DFT results

(101̄0) hexagonal gallium nitride surface, d_slab = 8.3 Å / HSE06@PBE / conduction band minimum below the vacuum level 3.7 eV [experimental value: electron affinity 4.06 eV ((10-10) face, scanning tunnelling spectroscopy in vacuum)]
ZrN (zirconium nitride) (P6₃/mmc), (101̄0) surface, d_slab = 8.2 Å / WC / WF 2.6 eV [experimental value: ZrN (Fm-3m): work function 3.9 eV]
CrBr3, sheet / PW91 / VBM depth below vacuum 6.4 eV
(010) Ge₂SiC surface (Cm), d_slab = 4.7 Å / r²SCAN (remark: doubtful) / WF 4.7 eV
WSSe (P6̄m2), neutral antisite tungsten on the selenium sublattice (WSe), vs. pure elements, 24 atoms/cell / rev-vdW-DF2 / formation energy 5.7 eV
1T-platinum diselenide (P3̄m1), two-dimensional (2D) nanosheet, 2 ML / vdW-DF-cx / conduction band minimum below the vacuum level 4.7 eV
Fe2PBr (P4mm) / rev-vdW-DF2 / total magnetic moment per atom 1.1 Bohr magnetons per atom
(100) LaFe₂AsN surface (Cmcm), d_slab = 7.7 Å / BLYP (remark: doubtful) / N(E) within ~0.2 eV of EF 0.935 states/eV per atom
3R graphite (carbon), neutral lattice vacancy (VC), calculated in a cell of 32 atoms / DFT-LDA / largest local spin magnetic moment μ_spin 0.000 μB
NiPtPdAu (Cm) / GGA-PBE / volumetric mass density 15.29 g/cm3 / mean nearest-neighbour (NN) spacing 2.679 angstrom / cell parameter a 5.495 angstrom / length of lattice vector b 9.178 angstrom / unit-cell edge length c 5.480 angstrom / β angle of the conventional unit cell 118.9 °
MgZn₂S₃ (P3m1), tin substitutional on zinc (SnZn) (site 1 of 2), biaxially strained by +1% in the (0001) plane ({111} in cubic notation), substituted fraction 1/8 / PBE+D3(BJ) (remark: doubtful: it includes the strain energy of another functional's geometry) / substitutional energy 1.9 eV
Sn₃SiGe₂C₂ (P3m1) / DFT-LDA / cell volume per atom 19 Å3/atom
CoPtAl₂ (P2₁) / MACE-MPA-0 (machine-learned potential) / incompressibility 172 GPa
W₂MoN₃ (Pmn2₁), oxygen substitutional on nitrogen (ON) (next to 3 Mo and 3 W), O doping level: 8.33% / GGA-PBE / N(E) within ~0.4 eV of EF 0.466 states/eV per atom
GaP (gallium phosphide) (P3m1), oxygen substitutional on phosphorus (OP), substituted fraction x = 1/18 / GGA-PBE (remark: doubtful) / substitutional energy -0.6 eV
Ga4TeSe3 (P2/m), sheet, 1 layer / r²SCAN (remark: doubtful) / VBM depth below vacuum 5.7 eV
TaNbW2Se8 (P-6m2) / PBE+D3(BJ) / cell parameter a 3.348 angstrom / unit-cell edge length c 25.35 angstrom
(110) W₃Mo₂ surface (I4/mmm), d_slab = 8.9 Å / EAM (force field) / γ_surf 2.4 J/m²
HfTiO₄ (hafnium titanate) (P2₁), niobium substitutional on titanium (NbTi), Nb doping level: 25% / HSE / theoretical widest gap in the density of states around EF 3.293 eV / theoretical electronic gap between occupied and empty levels 0.687 eV / total magnetization of the cell 1 μB / largest local spin magnetic moment μ_spin 0.612 μB [experimental value: HfTiO4 (orthorhombic, Pbcn): optical gap 3.42 eV (film, annealed, indirect allowed transition, XPS Hf:Ti 0.38:0.62, optical absorption)]
CuPt-ordered Ga₂PAs (R3m) / HSE06@PBE / theoretical E_gap 1.8 eV [experimental value: GaP0.5As0.5 (alloy, F-43m): band gap 2.05 eV]
RuCoNiGe6 (P3m1), As substituting for Ge (next to 1 Co, 6 Ge and 3 Ru), 1 in 24 / optB88-vdW / N(E) within ~0.4 eV of EF 0.486 states/eV per atom
δ′-Ti2N (I41/amd), (101) surface, 11.2 Å film / GGA-PBEsol / mean nearest-neighbour (NN) spacing 2.002 angstrom / separation of the film's two opposite outermost atomic planes 9.852 angstrom / shortest nearest-neighbor distance 1.904 angstrom
HfZrTi₂Ge₄Si₄ (C2) / RPBE (remark: doubtful: it includes the strain energy of another functional's geometry) / energy of mixing ΔE_mix (reference states: HfTiGe₂Si₂ and ZrTiGe₂Si₂, both in space group C2) -0.103 meV per atom
w-BN (P63mc), neutral B vacancy, under +1.5% of biaxial strain in the (0001) plane, 48-atom cell, B-rich / GGA-PBE / formation energy 7.6 eV
2H-MoTe2 (P63/mmc), sheet, 3 layers / GGA-PBE / VBM depth below vacuum 4.8 eV [experimental value: MoTe2 (P63/mmc): ionisation energy 4.9 eV ((0001) face, photoemission)]
CSi₄ (C2/m) / r²SCAN / cell parameter a 11.63 angstrom / length of lattice vector b 3.521 angstrom / unit-cell edge length c 8.802 angstrom
(100) SrAg₂Sn₂ surface (I4/mmm), d_slab = 9.2 Å / vdW-DF2 / γ_surf 0.6 J/m²
Rb₂PbCl₆ (rubidium hexachloroplumbate) (Fm3̄m), neutral rubidium monovacancy (VRb), calculated in a cell of 36 atoms / DFT-LDA (remark: doubtful) / total magnetization of the cell 0.000 μB / largest local spin magnetic moment μ_spin 0.000 μB
(100) PdNiGe₂ surface (Pmn2₁), d_slab = 7.1 Å / r²SCAN / N(E) within ~0.2 eV of EF 0.458 states/eV per atom
In2S3 (R-3c), (0001) surface, 11.9 Å film / HSE06@PBE / conduction band minimum below the vacuum level 5.7 eV
MgTe (magnesium telluride), film, in (112̄0) orientation,, thickness ~9 Å, Se replacing the outermost Te atoms / GGA-PBEsol / VBM depth below vacuum 6.1 eV
Mo₂SSe₂Te (P3m1), neutral molybdenum monovacancy (VMo) (next to 3 Se and 3 Te), biaxially strained by +1.6% in the (0001) plane, supercell of 24 atoms, pure-element chemical potentials / PBE+D3(BJ) / formation energy 3.8 eV